Simulation summary

rock-salt aluminum arsenide (Fm$\bar{3}$m, cubic) | SCAN | volume: 18 A^3/atom; vs expt.: AlAs (F-43m): volume = 22.67 Å³/atom (diffraction)
Hf$_2$WPtSi$_4$ (Pm, monoclinic) | PBE | volume: 16 A^3/atom
Al$_4$HfZrC$_5$ (R3m, rhombohedral), -0.75% [11$\bar{2}$0] uniaxial strain | PBE | volume: 12 A^3/atom
Ga$_2$AlSb$_3$ (I$\bar{4}$m2, tetragonal) | PBE | volume: 30 A^3/atom
ordered SnS0.25Se0.25Te1.5 (Pm) | rev-vdW-DF2 | volume: 31 A^3/atom
Y$_2$TaNbO$_8$ (C2, monoclinic), +1.5% (010) biaxial strain | MACE-MPA-0 (machine-learned potential) | volume: 13 A^3/atom
Cu5ZnO6 (Amm2) | PBEsol | volume: 11 A^3/atom
MnFe$_4$Pd$_2$Ni$_3$ (P4mm, tetragonal), +0.75% [100] uniaxial strain | PET-OMat-S (machine-learned potential) | volume: 12 A^3/atom
Sc$_5$N$_4$P (C2/m, monoclinic), -0.5% [010] uniaxial strain | PBE | volume: 13 A^3/atom
AuLi$_2$AsO$_4$ (P$\bar{4}$2m, tetragonal) | SevenNet-l3i5 (machine-learned potential) | volume: 13 A^3/atom
SnPb$_2$SeTe$_2$ (Imm2, orthorhombic) | SevenNet-0 (machine-learned potential) | volume: 33 A^3/atom
hcp rhodium, -1% [0001] uniaxial strain | r2SCAN | volume: 14 A^3/atom; vs expt.: unstrained Rh (Fm-3m): volume = 13.75 Å³/atom (diffraction)
Y2Bi2Se3Te3 (Cm) | PBE+D3(BJ) | volume: 30 A^3/atom
Pb$_2$ZrSnO$_6$ (Cm, monoclinic) | PBEsol | volume: 14 A^3/atom
Au3Bi2 (P-3m1) | PBEsol | volume: 25 A^3/atom
InAlBi$_2$ (P3m1, trigonal) | PET-OMAD-S (machine-learned potential) | volume: 35 A^3/atom
YAlN2 (P-6m2) | PBEsol | volume: 14 A^3/atom
cuprite cuprous oxide, +0.75% [001] uniaxial strain | rigid-ion Morse (force field) | volume: 13 A^3/atom; vs expt.: unstrained Cu2O (Pn-3m): volume = 12.97 Å³/atom (diffraction)
HfTiNbN3 (I4mm), -1.5% biaxial strain in the (110) plane | PBEsol | volume: 10 A^3/atom
potassium hexabromoselenate (Fm$\bar{3}$m, cubic), +1% [111] uniaxial strain | r2SCAN | volume: 32 A^3/atom; vs expt.: unstrained K2SeBr6 (Fm-3m): volume = 30.91 Å³/atom (diffraction)
ScGaSi$_2$O$_7$ (C2, monoclinic) | r2SCAN | volume: 11 A^3/atom
SnSi$_2$ (I4/mmm, tetragonal) | PBE | volume: 20 A^3/atom
ScAuH2F2 (R3m), at 3 GPa | MACE-MPA-0+D3(BJ) (machine-learned potential) | volume: 12 A^3/atom
KNa3Ni4F12 (Pm) | PBE+U | volume: 12 A^3/atom
NaLiSiH$_6$ (F$\bar{4}$3m, cubic), -0.5% [111] uniaxial strain | PET-OMAD-S (machine-learned potential) | volume: 10 A^3/atom
W$_2$SeTe$_3$ (C2/m, monoclinic) | LDA | volume: 23 A^3/atom
YAs$_3$O$_8$ (Cm, monoclinic) | MACE-MPA-0 (machine-learned potential) | volume: 12 A^3/atom
Ti$_2$GeSi$_3$ (P2/c, monoclinic), +2% (001) biaxial strain | PBEsol | volume: 15 A^3/atom
ScPb$_2$NbO$_6$ (Pmm2, orthorhombic), +1.6% [010] uniaxial strain | TPSS | volume: 14 A^3/atom
PbSnSSe (R3m, rhombohedral) | PBEsol | volume: 26 A^3/atom
Ta2Co (I4/mcm) | PBEsol | volume: 15 A^3/atom; vs expt.: volume = 15.49 Å³/atom (diffraction)
InGa3Se3S (P3m1), -1.6% biaxial strain in the (0001) plane | PBE+D3(BJ) | volume: 24 A^3/atom